Relaxed structures from a DFT study of interstitial Cr in MgO (Fm-3m)

They can include metastable forms and reference structures, such as a clean host or a free molecule. Learned potentials proposed many of the starting structures, and made any amorphous part.

A periodic cell (CrMg39O39, charge +6), relaxed in r2SCAN with forces of up to 0.28 eV/Å left:
79
Lattice="-6.306 4.204 6.306 -6.306 -6.306 4.204 6.306 4.204 6.306" pbc="T T T"
O -2.186 -1.871 2.172
O -0.215 0.07 2.163
Cr -2.352 0.234 2.328
O -2.161 0.058 4.009
Mg 2.019 2.124 4.131
Mg -4.152 -4.127 4.22
O -4.198 -2.023 4.197
O -4.182 2.089 4.18
O -0.074 2.1 4.18
Mg -2.118 -2.162 4.266
Mg 0.072 0.031 4.264
Mg -4.362 0.027 4.362
Mg -2.118 2.237 4.351
O -4.227 -4.199 6.286
Mg -6.238 -4.128 6.305
O -6.341 -2.093 6.323
Mg -4.223 -2.078 6.316
O -2.13 -2.059 6.278
Mg -6.329 -0.004 6.341
O -4.196 0.013 6.34
O -0.06 0.024 6.295
O -6.244 2.064 6.263
Mg -4.187 2.115 6.339
O -2.12 2.083 6.33
Mg -0.043 2.127 6.327
O 2.005 2.132 6.333
O -0.012 4.205 6.349
Mg -2.123 0.014 6.432
O 4.122 4.258 6.547
Mg -7.282 3.072 7.298
Mg -2.119 -2.1 8.314
O -8.414 -2.102 8.396
Mg -6.325 -2.092 8.416
O -4.202 -2.108 8.42
Mg -8.427 -0.067 8.434
Mg -4.167 -0.05 8.419
Mg -0.031 0.081 8.361
Mg 2.016 2.033 8.434
Mg -2.108 2.118 8.431
O -0.011 2.147 8.43
Mg -4.127 4.222 8.416
O -2.126 4.212 8.416
Mg -0.138 4.204 8.428
O -6.321 -0.025 8.451
O -2.107 -0.021 8.453
O -4.166 2.116 8.463
O 2.274 4.262 8.464
Mg -6.017 1.828 8.744
Mg 0.282 -1.784 10.236
Mg -4.293 -2.089 10.431
Mg -2.123 0.066 10.444
O -10.475 -2.079 10.523
Mg -8.415 -2.076 10.542
O -8.41 0.027 10.498
O -0.028 0.071 10.533
Mg -0.027 2.132 10.527
O -4.214 4.235 10.517
Mg -2.113 4.178 10.468
O -0.033 4.221 10.508
O -2.143 6.342 10.479
Mg -0.03 6.317 10.503
Mg -6.343 -0.063 10.59
O -4.212 -0.005 10.574
O -6.329 2.138 10.586
Mg -4.144 2.133 10.589
O -2.11 2.097 10.568
Mg -2.454 6.066 12.331
Mg -8.434 0.012 12.617
O -6.335 -0.015 12.637
Mg -4.361 0.147 12.634
Mg -6.355 2.134 12.626
O -4.193 2.119 12.633
Mg -2.096 2.226 12.624
Mg -4.296 4.168 12.639
O -2.138 4.225 12.65
O -2.165 -0.189 12.66
O -6.329 2.13 14.684
Mg -4.166 2.116 14.682
O -4.22 4.218 14.734

A periodic cell (CrMg39O39, charge +5, atomic moments summing to 0.9 μB), relaxed in r2SCAN with forces of up to 0.20 eV/Å left:
79
Lattice="-6.306 4.204 6.306 -6.306 -6.306 4.204 6.306 4.204 6.306" pbc="T T T"
O -2.178 -1.921 2.168
O -0.177 0.061 2.154
Cr -2.34 0.215 2.325
O -2.15 0.064 4.052
Mg 2.018 2.124 4.137
Mg -4.156 -4.119 4.221
O -4.202 -2.024 4.204
O -4.202 2.103 4.2
O -0.068 2.104 4.186
Mg -2.117 -2.143 4.262
Mg -4.343 0.034 4.342
Mg 0.058 0.028 4.256
Mg -2.127 2.228 4.328
O -4.234 -4.195 6.291
Mg -6.264 -4.139 6.305
O -6.341 -2.096 6.323
Mg -4.222 -2.079 6.319
O -2.129 -2.057 6.287
Mg -6.329 -0.012 6.337
O -4.203 0.014 6.337
O -0.056 0.025 6.295
O -6.253 2.063 6.272
Mg -4.186 2.115 6.336
O -2.118 2.097 6.325
Mg -0.041 2.131 6.322
O 2.01 2.121 6.325
O -0.006 4.209 6.347
Mg -2.124 0.021 6.415
O 4.134 4.251 6.498
Mg -7.298 3.08 7.304
Mg -2.121 -2.098 8.341
O -8.417 -2.09 8.406
Mg -6.328 -2.093 8.419
O -4.208 -2.108 8.422
Mg -4.164 -0.05 8.419
Mg -8.428 -0.043 8.437
O -6.317 -0.028 8.449
Mg -0.029 0.083 8.364
Mg -2.106 2.118 8.425
O -0.006 2.149 8.426
Mg 2.031 2.052 8.432
Mg -4.148 4.226 8.418
O -2.129 4.214 8.417
Mg -0.122 4.21 8.429
O -2.105 -0.013 8.45
O -4.168 2.114 8.459
O 2.235 4.266 8.453
Mg -6.026 1.831 8.731
Mg 0.27 -1.787 10.245
Mg -4.277 -2.09 10.446
O -10.48 -2.075 10.521
Mg -8.414 -2.071 10.541
O -8.412 0.033 10.506
Mg -2.12 0.053 10.464
O -0.018 0.073 10.524
Mg -0.024 2.129 10.526
O -4.217 4.23 10.519
Mg -2.114 4.169 10.468
O -0.03 4.219 10.514
O -2.144 6.332 10.48
Mg -0.03 6.314 10.502
Mg -6.341 -0.056 10.591
O -4.216 -0.001 10.563
O -6.321 2.129 10.582
Mg -4.148 2.127 10.589
O -2.11 2.093 10.561
Mg -2.442 6.06 12.337
Mg -8.437 0.015 12.619
O -6.333 -0.006 12.638
Mg -4.337 0.124 12.641
Mg -6.353 2.129 12.626
O -4.203 2.117 12.635
Mg -2.103 2.198 12.628
Mg -4.293 4.167 12.639
O -2.138 4.21 12.643
O -2.17 -0.137 12.665
O -6.327 2.129 14.685
Mg -4.167 2.119 14.683
O -4.222 4.222 14.732

A periodic cell (CrMg80O80, charge +4, atomic moments summing to 1.8 μB), relaxed in r2SCAN with forces of up to 0.20 eV/Å left:
161
Lattice="-4.204 8.408 8.408 -8.408 8.408 -4.204 -4.204 -8.408 8.408" pbc="T T T"
O -4.201 4.207 -2.085
Mg -8.409 6.275 -2.103
O -6.302 6.303 -2.098
O -8.425 8.365 -2.099
Mg -2.182 2.11 -0.081
O -4.221 2.106 -0.005
Mg -8.405 4.206 -0.004
O -6.3 4.204 0.004
Mg -4.216 4.207 -0.004
O -8.41 6.293 -0.004
Mg -6.303 6.273 0.003
Mg -8.42 8.319 0.001
O -10.499 8.42 -0.015
Mg -2.184 -0.079 2.102
Mg -6.309 0.02 2.108
O -4.228 -0.011 2.098
O -10.51 2.109 2.097
Mg -8.402 2.118 2.097
O -6.309 2.107 2.104
Mg -4.239 2.102 2.096
O -2.172 2.108 2.104
Mg -10.504 4.212 2.067
O -8.406 4.208 2.092
Mg -6.304 4.203 2.087
O -4.192 4.21 2.123
O -10.512 6.32 2.078
Mg -8.411 6.291 2.09
O -6.309 6.292 2.114
Mg -10.523 8.413 2.086
O -8.405 8.412 2.083
O -10.496 10.541 2.085
Mg -6.309 8.325 2.176
Mg -8.426 10.442 2.15
Mg -10.61 12.622 2.18
Mg -8.341 4.201 4.13
Mg -10.511 6.388 4.113
Mg -6.305 -2.092 4.218
O -4.215 -2.102 4.188
Mg -2.109 -2.118 4.199
O -10.515 -0.003 4.199
Mg -8.405 0.021 4.225
O -6.315 0.001 4.201
Mg -4.223 -0.006 4.203
Mg -10.492 2.091 4.156
O -8.405 2.115 4.203
Mg -6.304 2.098 4.201
O -4.198 2.122 4.204
Mg -2.161 2.064 4.212
O -10.518 4.225 4.158
O -6.309 4.207 4.203
Mg -4.278 4.207 4.202
O -12.6 6.293 4.202
O -8.423 6.305 4.214
Mg -6.31 6.303 4.212
O -4.211 6.3 4.203
O -10.509 8.43 4.188
Mg -8.414 8.415 4.213
O -6.316 8.405 4.214
O -12.604 10.515 4.2
Mg -10.522 10.515 4.211
O -8.416 10.54 4.185
O -10.496 12.618 4.201
Mg -12.931 1.817 6.017
Mg -10.222 4.525 6.017
O -10.443 2.041 6.25
Mg -12.624 6.365 6.233
Mg -6.307 -4.194 6.295
O -4.208 -4.197 6.285
Mg -8.402 -2.106 6.318
O -6.303 -2.104 6.306
Mg -4.208 -2.092 6.28
Mg -10.493 -0.049 6.294
O -8.402 -0.004 6.321
Mg -6.294 -0.004 6.303
O -4.199 0.006 6.296
Mg -8.355 2.089 6.294
O -6.3 2.103 6.307
Mg -4.218 2.099 6.307
O -8.364 4.226 6.317
Mg -6.286 4.206 6.309
O -4.208 4.21 6.291
O -6.295 6.318 6.31
Mg -4.218 6.31 6.304
O -10.52 6.378 6.31
Mg -8.329 6.389 6.309
O -12.611 8.399 6.328
Mg -10.511 8.449 6.301
O -8.406 8.43 6.309
Mg -6.299 8.422 6.301
Mg -12.606 10.528 6.306
O -10.512 10.518 6.303
Mg -8.427 10.517 6.302
O -12.607 12.613 6.303
Mg -10.517 12.614 6.32
O -12.651 4.241 6.443
Mg -11.477 3.076 7.278
Mg -4.21 -4.195 8.317
Mg -4.197 8.341 8.338
O -4.218 -6.297 8.362
O -6.285 -4.209 8.415
O -8.393 -2.115 8.42
Mg -6.297 -2.106 8.393
Mg -8.327 -0.073 8.405
O -10.515 -0.047 8.427
O -6.283 -0.01 8.414
Mg -4.202 0.02 8.393
O -8.356 2.108 8.427
Mg -6.271 2.099 8.412
O -12.659 2.245 8.437
O -14.636 4.248 8.444
O -10.636 4.247 8.444
Mg -8.322 4.214 8.419
O -6.292 4.205 8.408
Mg -4.215 4.204 8.426
O -12.652 6.195 8.443
O -8.414 6.296 8.402
Mg -6.293 6.304 8.411
O -4.2 6.296 8.4
Mg -10.451 6.367 8.417
O -14.701 8.412 8.408
O -10.538 8.4 8.412
Mg -8.415 8.426 8.409
O -6.301 8.421 8.417
Mg -12.616 8.51 8.407
Mg -14.701 10.528 8.418
O -12.609 10.531 8.409
Mg -10.512 10.528 8.407
Cr -12.783 4.408 8.608
Mg -10.213 1.811 8.717
O -12.655 4.245 10.392
Mg -6.36 -4.187 10.465
Mg -8.417 -2.105 10.508
O -6.287 -2.107 10.535
O -8.414 0.009 10.507
Mg -6.297 0.013 10.51
O -6.286 2.103 10.518
O -8.418 4.197 10.493
Mg -6.287 4.207 10.519
O -14.702 6.301 10.499
O -10.553 6.291 10.492
Mg -8.412 6.301 10.517
O -6.318 6.293 10.504
Mg -14.721 8.428 10.508
O -12.618 8.416 10.495
O -10.523 2.109 10.569
Mg -8.321 2.106 10.586
Mg -10.452 4.214 10.563
Mg -12.629 6.417 10.617
Mg -6.403 -2.017 12.617
Mg -8.421 0.015 12.617
Mg -10.513 2.105 12.635
O -8.406 2.107 12.617
O -10.541 4.212 12.594
Mg -8.401 4.213 12.62
O -6.312 4.206 12.604
Mg -14.723 6.306 12.63
O -12.618 6.295 12.617
Mg -12.623 4.209 12.706
O -8.405 -0.001 14.699
O -10.52 2.112 14.699
Mg -8.408 2.107 14.686

A periodic cell (CrMg39O39, charge +4, net moment 2 μB), relaxed in HSE06 with forces of up to 0.29 eV/Å left:
79
Lattice="-6.306 4.204 6.306 -6.306 -6.306 4.204 6.306 4.204 6.306" pbc="T T T"
O -2.162 -1.936 2.145
O -0.139 0.052 2.145
Cr -2.291 0.217 2.32
O -2.162 0.054 4.091
Mg 2.009 2.126 4.146
Mg -4.158 -4.113 4.22
O -4.204 -2.05 4.214
O -4.207 2.119 4.212
O -0.062 2.106 4.193
Mg -2.123 -2.131 4.26
Mg -4.318 0.027 4.298
Mg 0.035 0.026 4.256
Mg -2.13 2.211 4.318
O -4.233 -4.197 6.297
Mg -6.275 -4.137 6.311
O -6.342 -2.092 6.328
Mg -4.224 -2.08 6.315
O -2.128 -2.065 6.299
Mg -6.319 -0.011 6.327
O -4.204 0.01 6.335
O -0.058 0.019 6.3
O -6.247 2.055 6.261
Mg -4.189 2.111 6.324
O -2.121 2.096 6.328
Mg -0.041 2.13 6.318
O 2.003 2.116 6.318
O -0.017 4.21 6.344
Mg -2.13 0.014 6.397
O 4.145 4.236 6.467
Mg -7.28 3.079 7.29
O -8.417 -2.09 8.406
Mg -6.322 -2.095 8.427
O -4.207 -2.105 8.431
Mg -2.124 -2.097 8.359
Mg -8.43 -0.032 8.431
O -6.325 -0.024 8.444
Mg -4.17 -0.05 8.424
O -2.107 -0.01 8.445
Mg -0.026 0.091 8.364
Mg -2.108 2.119 8.427
O -0.018 2.144 8.425
Mg 2.033 2.099 8.437
Mg -4.161 4.226 8.42
O -2.127 4.215 8.417
Mg -0.088 4.211 8.434
O -4.172 2.118 8.45
O 2.163 4.265 8.468
Mg -6.033 1.839 8.736
Mg 0.267 -1.774 10.249
O -10.481 -2.066 10.522
Mg -8.415 -2.077 10.538
Mg -4.273 -2.079 10.496
O -8.41 0.032 10.505
O -4.219 0.013 10.543
Mg -2.129 0.053 10.47
O -0.022 0.079 10.523
Mg -0.017 2.132 10.527
O -4.222 4.225 10.518
Mg -2.113 4.173 10.469
O -0.036 4.217 10.521
O -2.144 6.331 10.484
Mg -0.018 6.313 10.502
Mg -6.331 -0.055 10.592
O -6.324 2.123 10.586
Mg -4.153 2.12 10.591
O -2.111 2.1 10.559
Mg -2.448 6.068 12.348
Mg -8.434 0.014 12.62
O -6.338 -0.001 12.64
Mg -4.316 0.079 12.637
Mg -6.347 2.118 12.628
O -4.204 2.112 12.635
Mg -2.105 2.187 12.629
Mg -4.298 4.169 12.636
O -2.141 4.21 12.637
O -2.162 -0.111 12.655
O -6.329 2.137 14.689
Mg -4.168 2.113 14.682
O -4.219 4.229 14.728

A periodic cell (CrMg39O39, charge -2, net moment 4 μB), relaxed in HSE06 with forces of up to 0.14 eV/Å left:
79
Lattice="-6.306 4.204 6.306 -6.306 -6.306 4.204 6.306 4.204 6.306" pbc="T T T"
Mg -1.698 -0.4 1.691
O 0.138 -0.049 2.079
Mg -4.199 -4.205 4.213
Mg -2.132 -2.046 4.197
Mg -0.046 0.041 4.2
Mg 2.113 2.116 4.243
O -4.207 -2.152 4.265
Mg -4.289 -0.072 4.32
O -4.211 2.115 4.316
O 0.057 2.117 4.28
Mg -2.026 2.176 4.324
O -2.112 0.021 4.36
O 4.455 3.972 6.082
Mg -6.231 -4.197 6.331
O -4.194 -4.202 6.328
O -6.237 -2.055 6.324
Mg -4.197 -2.106 6.343
O -2.131 -2.085 6.327
Mg -6.308 -0.015 6.324
O -0.023 0.037 6.333
O -6.257 2.05 6.322
Mg -4.182 2.098 6.322
O 2.124 2.095 6.337
Mg -2.11 4.211 6.335
O -0.015 4.217 6.336
O -4.208 -0.01 6.356
Mg -2.122 0.03 6.355
O -2.086 2.125 6.362
Mg 0.022 2.118 6.365
O -8.117 -3.937 6.499
Mg 2.144 4.253 6.457
Mg -6.275 -2.101 8.43
Mg -2.095 -2.126 8.384
Mg -8.426 -0.029 8.406
O -6.335 -0.029 8.379
Mg -4.198 -0.025 8.406
O -2.119 -0.03 8.445
Mg -0.027 -0.009 8.44
O -8.354 1.968 8.387
Mg -6.206 2.001 8.413
O -0.067 2.035 8.445
Mg 2.091 2.043 8.443
O -4.174 2.125 8.377
Mg -2.107 2.059 8.444
Mg -4.17 4.215 8.399
O -2.117 4.193 8.42
Mg -0.081 4.186 8.444
O -8.401 -2.06 8.468
O -4.188 -2.108 8.452
O 1.797 3.931 8.607
Cr 3.169 5.226 8.782
O -4.435 0.219 10.329
Mg -6.422 0.005 10.433
Mg -4.213 2.208 10.436
O -10.48 -2.088 10.505
O -8.439 0.009 10.516
O 0.014 -0.028 10.529
O -2.123 2.096 10.529
Mg -0.02 2.072 10.535
O -6.36 2.161 10.504
O -4.212 4.232 10.505
Mg -2.113 4.185 10.508
O -2.102 6.25 10.465
Mg 0.027 6.291 10.498
O -0.061 4.195 10.568
Mg -2.153 -0.067 10.66
Mg -4.595 0.39 12.268
Mg -2.08 6.199 12.506
Mg -8.444 0.013 12.613
O -6.443 0.055 12.584
Mg -6.409 2.218 12.604
O -4.26 2.238 12.575
Mg -2.084 2.155 12.631
Mg -4.238 4.236 12.62
O -2.119 4.185 12.606
O -6.256 2.101 14.643
Mg -4.179 2.084 14.684
O -4.214 4.198 14.728
Mg -6.184 2.086 16.699

A periodic cell (CrMg39O39, charge +6), relaxed in HSE06:
79
Lattice="-6.306 4.204 6.306 -6.306 -6.306 4.204 6.306 4.204 6.306" pbc="T T T"
O -2.19 -1.851 2.181
O -0.229 0.071 2.171
Cr -2.369 0.241 2.335
O -2.154 0.051 3.972
Mg 2.019 2.125 4.134
Mg -4.154 -4.126 4.222
O -4.194 -2.018 4.195
O -4.172 2.08 4.169
O -0.077 2.097 4.175
Mg -2.114 -2.176 4.268
Mg 0.087 0.028 4.263
Mg -4.38 0.024 4.376
Mg -2.113 2.253 4.365
O -4.226 -4.2 6.288
Mg -6.227 -4.13 6.302
O -6.343 -2.092 6.322
Mg -4.221 -2.077 6.311
O -2.129 -2.054 6.28
Mg -6.33 0.003 6.345
O -4.194 0.016 6.341
O -0.061 0.024 6.295
O -6.241 2.07 6.257
Mg -4.189 2.117 6.34
O -2.122 2.083 6.332
Mg -0.041 2.127 6.324
O 2.002 2.133 6.334
Mg -2.121 0.017 6.447
O -0.011 4.205 6.35
O 4.117 4.255 6.57
Mg -7.281 3.07 7.304
Mg -2.117 -2.106 8.312
O -8.414 -2.095 8.39
Mg -6.322 -2.095 8.412
O -4.2 -2.107 8.414
Mg -8.425 -0.064 8.438
Mg -4.17 -0.05 8.421
Mg -0.026 0.079 8.366
Mg 2.019 2.019 8.433
Mg -2.11 2.117 8.432
O -0.01 2.147 8.429
Mg -4.131 4.22 8.418
O -2.134 4.211 8.416
Mg -0.157 4.2 8.427
O -6.323 -0.023 8.45
O -2.106 -0.024 8.45
O -4.168 2.115 8.462
O 2.301 4.256 8.458
Mg -6.019 1.831 8.75
Mg 0.274 -1.79 10.239
Mg -4.292 -2.09 10.416
Mg -2.119 0.06 10.432
O -10.479 -2.079 10.522
Mg -8.419 -2.074 10.542
O -8.41 0.022 10.499
O -0.026 0.068 10.533
Mg -0.023 2.13 10.526
O -4.211 4.234 10.518
Mg -2.116 4.181 10.47
O -0.038 4.223 10.506
O -2.144 6.343 10.48
Mg -0.033 6.318 10.502
Mg -6.339 -0.064 10.589
O -4.206 -0.01 10.579
O -6.326 2.135 10.591
Mg -4.139 2.131 10.588
O -2.106 2.094 10.569
Mg -2.455 6.079 12.336
O -2.157 -0.225 12.649
Mg -8.439 0.012 12.618
O -6.341 -0.018 12.637
Mg -4.38 0.16 12.628
Mg -6.357 2.138 12.624
O -4.186 2.122 12.633
Mg -2.092 2.247 12.618
Mg -4.295 4.174 12.641
O -2.136 4.234 12.652
O -6.329 2.129 14.683
Mg -4.167 2.115 14.681
O -4.216 4.214 14.735

A periodic cell (CrMg39O39, charge +5, net moment 1 μB), relaxed in HSE06 with forces of up to 0.29 eV/Å left:
79
Lattice="-6.306 4.204 6.306 -6.306 -6.306 4.204 6.306 4.204 6.306" pbc="T T T"
O -0.196 0.064 2.148
O -2.186 -1.933 2.174
Cr -2.343 0.222 2.337
O -2.123 0.063 4.011
Mg 2.012 2.126 4.137
Mg -4.16 -4.119 4.223
O -4.197 -2.022 4.201
O -4.198 2.092 4.201
O -0.066 2.106 4.183
Mg -2.115 -2.161 4.261
Mg 0.069 0.032 4.256
Mg -2.124 2.239 4.324
Mg -4.358 0.029 4.351
O -4.234 -4.198 6.292
Mg -6.268 -4.136 6.305
O -6.343 -2.09 6.326
Mg -4.223 -2.08 6.312
O -2.127 -2.055 6.289
Mg -6.327 -0.006 6.339
O -4.192 0.013 6.34
O -0.058 0.023 6.298
O -6.25 2.058 6.265
Mg -4.19 2.118 6.33
O -2.12 2.091 6.324
Mg -0.038 2.13 6.316
O 2.007 2.126 6.323
O -0.012 4.208 6.349
Mg -2.118 0.02 6.431
O 4.141 4.249 6.532
Mg -7.295 3.055 7.312
Mg -2.114 -2.102 8.336
O -8.416 -2.084 8.403
Mg -6.322 -2.095 8.419
O -4.197 -2.105 8.42
Mg -8.429 -0.039 8.436
O -6.321 -0.028 8.447
Mg -4.168 -0.048 8.428
Mg -0.024 0.084 8.371
Mg 2.031 2.046 8.431
Mg -2.109 2.116 8.43
O -0.009 2.151 8.424
Mg -4.147 4.224 8.415
O -2.132 4.214 8.414
Mg -0.136 4.208 8.425
O 2.263 4.279 8.432
O -2.104 -0.017 8.451
O -4.169 2.116 8.454
Mg -6.022 1.828 8.743
Mg 0.255 -1.79 10.256
Mg -4.279 -2.084 10.441
O -10.487 -2.072 10.523
Mg -8.422 -2.075 10.535
O -8.41 0.023 10.508
Mg -2.12 0.054 10.466
O -0.019 0.075 10.525
Mg -0.018 2.129 10.526
O -4.218 4.229 10.515
Mg -2.119 4.172 10.468
O -0.036 4.22 10.507
O -2.144 6.336 10.479
Mg -0.025 6.318 10.503
Mg -6.33 -0.06 10.592
O -4.212 0.003 10.558
O -6.322 2.132 10.586
Mg -4.145 2.123 10.588
O -2.107 2.098 10.563
Mg -2.45 6.065 12.338
Mg -8.438 0.015 12.617
O -6.334 -0.011 12.639
Mg -4.334 0.129 12.636
Mg -6.349 2.128 12.625
O -4.201 2.123 12.636
Mg -2.103 2.208 12.627
Mg -4.296 4.171 12.64
O -2.138 4.213 12.639
O -2.19 -0.137 12.673
O -6.33 2.133 14.689
Mg -4.171 2.114 14.687
O -4.221 4.218 14.732

A periodic cell (CrMg39O39, charge +6), relaxed in DD-RSH-CAM:
79
Lattice="-6.306 4.204 6.306 -6.306 -6.306 4.204 6.306 4.204 6.306" pbc="T T T"
O -2.19 -1.818 2.186
O -0.251 0.069 2.174
Cr -2.375 0.24 2.338
O -2.155 0.053 3.941
Mg 2.016 2.126 4.13
Mg -4.153 -4.125 4.224
O -4.197 -2.023 4.199
O -4.17 2.08 4.166
O -0.074 2.101 4.177
Mg -2.115 -2.179 4.266
Mg 0.093 0.031 4.259
Mg -4.389 0.022 4.383
Mg -2.109 2.259 4.37
O -4.227 -4.2 6.29
Mg -6.222 -4.136 6.302
O -6.347 -2.093 6.322
Mg -4.222 -2.074 6.309
O -2.13 -2.049 6.276
Mg -6.332 0.011 6.349
O -4.193 0.017 6.341
O -0.061 0.027 6.294
O -6.241 2.077 6.255
Mg -4.19 2.118 6.339
O -2.121 2.086 6.33
Mg -0.034 2.13 6.325
O 2.006 2.132 6.333
O -0.01 4.206 6.354
Mg -2.12 0.023 6.464
O 4.117 4.247 6.605
Mg -7.274 3.066 7.31
Mg -2.118 -2.109 8.293
O -8.414 -2.097 8.387
Mg -6.323 -2.095 8.408
O -4.199 -2.105 8.415
Mg -8.425 -0.079 8.441
Mg -4.17 -0.055 8.421
Mg -0.025 0.081 8.365
Mg 2.021 2.013 8.437
Mg -2.114 2.116 8.431
O -0.009 2.146 8.429
Mg -4.119 4.22 8.417
O -2.135 4.211 8.417
Mg -0.175 4.197 8.427
O -6.325 -0.02 8.453
O -2.108 -0.026 8.453
O -4.169 2.115 8.465
O 2.329 4.258 8.464
Mg -6.007 1.822 8.766
Mg 0.283 -1.787 10.228
Mg -4.29 -2.091 10.411
Mg -2.121 0.054 10.429
O -10.479 -2.076 10.52
Mg -8.422 -2.071 10.544
O -8.412 0.024 10.499
O -0.025 0.062 10.529
Mg -0.025 2.123 10.527
O -4.211 4.232 10.517
Mg -2.117 4.18 10.468
O -0.039 4.221 10.505
O -2.147 6.345 10.481
Mg -0.034 6.317 10.501
Mg -6.34 -0.072 10.594
O -4.208 -0.012 10.579
O -6.324 2.133 10.593
Mg -4.133 2.129 10.591
O -2.107 2.091 10.57
Mg -2.462 6.077 12.33
O -2.158 -0.262 12.646
Mg -8.441 0.014 12.62
O -6.342 -0.02 12.637
Mg -4.388 0.168 12.626
Mg -6.362 2.146 12.618
O -4.184 2.123 12.632
Mg -2.089 2.269 12.615
Mg -4.298 4.175 12.641
O -2.137 4.242 12.653
O -6.329 2.133 14.679
Mg -4.163 2.115 14.674
O -4.213 4.216 14.733

A periodic cell (CrMg39O39, charge +6), relaxed in DD-RSH-CAM with forces of up to 0.14 eV/Å left:
79
Lattice="-6.306 4.204 6.306 -6.306 -6.306 4.204 6.306 4.204 6.306" pbc="T T T"
O -0.134 -0.135 2.132
O -2.184 -1.976 2.196
Cr -2.24 0.087 2.211
O -2.168 0.062 4.107
Mg 1.957 2.133 4.107
Mg -4.237 -3.994 4.217
O -4.19 -2.005 4.224
O -4.191 2.13 4.209
O -0.084 2.052 4.17
Mg -2.106 -2.21 4.286
Mg -4.386 -0.023 4.27
Mg 0.087 -0.009 4.291
Mg -2.038 2.297 4.27
O -5.953 2.257 6.069
O -4.281 -4.231 6.266
Mg -6.337 -4.148 6.307
O -6.338 -2.068 6.34
Mg -4.228 -2.069 6.326
O -2.146 -2.082 6.299
Mg -6.302 0.001 6.315
O -4.186 0.005 6.323
O -0.058 0.022 6.308
O -2.116 2.111 6.297
Mg -0.059 2.116 6.329
O 1.924 2.127 6.315
O -4.248 4.184 6.288
Mg -2.096 -0.013 6.42
Mg -4.066 1.966 6.488
O 4.248 4.062 6.453
Mg -7.206 2.764 7.277
Mg -2.143 -2.093 8.337
O -4.23 -2.111 8.429
O -8.436 -2.043 8.42
Mg -6.317 -2.032 8.412
Mg -8.438 0.034 8.43
O -6.315 0.09 8.42
Mg -0.035 0.096 8.371
Mg 2.014 2.13 8.432
O -0.028 2.152 8.446
O -2.139 4.215 8.397
Mg -0.066 4.216 8.435
Mg -4.154 -0.07 8.452
O -2.108 -0.017 8.462
O -4.118 2.123 8.486
Mg -2.072 2.13 8.466
Mg -4.172 4.217 8.5
O 2.144 4.276 8.467
Mg -5.931 1.904 8.906
Mg 0.067 -1.824 10.255
Mg -0.128 6.339 10.431
Mg -8.331 -2.082 10.535
O -6.329 -2.078 10.519
Mg -4.305 -2.092 10.498
O -8.475 -0.017 10.517
O -4.213 0.006 10.509
Mg -2.127 0.067 10.506
O -0.026 0.062 10.536
Mg -0.055 2.144 10.541
O -4.213 4.224 10.543
Mg -2.106 4.199 10.482
O -0.046 4.254 10.533
O -2.173 6.338 10.452
Mg -6.349 -0.054 10.606
Mg -4.083 2.136 10.642
O -2.094 2.124 10.577
O -6.328 2.109 10.677
Mg -2.593 6.167 12.282
Mg -4.288 0.056 12.497
Mg -8.472 -0.008 12.604
O -6.325 -0.004 12.632
O -4.181 2.116 12.641
Mg -2.091 2.198 12.639
Mg -4.311 4.2 12.646
O -2.107 4.329 12.641
O -2.183 -0.083 12.682
Mg -6.353 2.121 12.651
Mg -4.2 2.23 14.618
O -6.315 2.154 14.663
O -4.236 4.25 14.751

A periodic cell (CrMg39O39, charge +5, net moment 1 μB), relaxed in DD-RSH-CAM with forces of up to 0.15 eV/Å left:
79
Lattice="-6.306 4.204 6.306 -6.306 -6.306 4.204 6.306 4.204 6.306" pbc="T T T"
O -0.169 -0.003 2.138
O -2.198 -1.905 2.165
Cr -2.301 0.195 2.29
O -2.179 0.063 4.071
Mg 1.99 2.126 4.128
Mg -4.162 -4.113 4.219
O -4.223 -2.072 4.22
O -4.19 2.102 4.198
O -0.039 2.11 4.177
Mg -2.13 -2.127 4.268
Mg -4.328 -0.08 4.321
Mg 0.029 0.027 4.261
Mg -2.017 2.219 4.321
O -6.157 2.112 6.188
Mg -6.279 -4.153 6.297
O -4.242 -4.208 6.289
O -6.337 -2.088 6.327
Mg -4.229 -2.088 6.322
O -2.136 -2.067 6.3
Mg -6.314 0.018 6.322
O -4.197 0.022 6.334
O -0.059 0.021 6.306
O -2.12 2.096 6.319
Mg -0.043 2.132 6.333
O 1.965 2.126 6.323
O -0.023 4.221 6.339
Mg -2.118 0.012 6.39
Mg -4.145 2.095 6.463
O 4.127 4.19 6.552
Mg -7.27 2.984 7.283
Mg -2.131 -2.092 8.328
O -8.412 -2.085 8.397
Mg -6.319 -2.072 8.414
O -4.21 -2.106 8.428
Mg -4.16 -0.063 8.431
Mg -8.42 -0.007 8.431
O -6.322 0.024 8.434
O -2.103 -0.022 8.445
Mg -0.031 0.083 8.371
Mg -2.085 2.12 8.443
O -0.019 2.143 8.436
Mg 2.021 2.087 8.442
Mg -4.147 4.239 8.438
O -2.123 4.219 8.423
Mg -0.088 4.214 8.436
O -4.149 2.125 8.48
O 2.164 4.326 8.518
Mg -5.989 1.866 8.808
O -10.456 -2.103 10.483
Mg -8.412 -2.07 10.536
Mg -4.293 -2.089 10.477
O -8.419 0.037 10.503
O -4.223 0.009 10.511
Mg -2.116 0.036 10.468
O -0.02 0.038 10.521
Mg -0.03 2.113 10.536
O -4.221 4.226 10.527
Mg -2.111 4.171 10.475
O -0.03 4.228 10.524
O -2.163 6.342 10.485
Mg -0.117 6.306 10.47
Mg -6.365 -0.055 10.581
O -6.32 2.125 10.621
Mg -4.124 2.141 10.601
O -2.103 2.094 10.567
Mg -2.527 6.086 12.329
Mg -4.34 0.105 12.492
Mg -8.45 0.016 12.608
O -6.334 0.004 12.636
Mg -6.353 2.128 12.635
O -4.191 2.109 12.636
Mg -2.089 2.208 12.63
Mg -4.317 4.181 12.63
O -2.135 4.247 12.637
O -2.217 -0.133 12.682
O -6.308 2.119 14.684
Mg -4.144 2.214 14.657
O -4.218 4.24 14.723
Mg -6.018 2.373 16.556
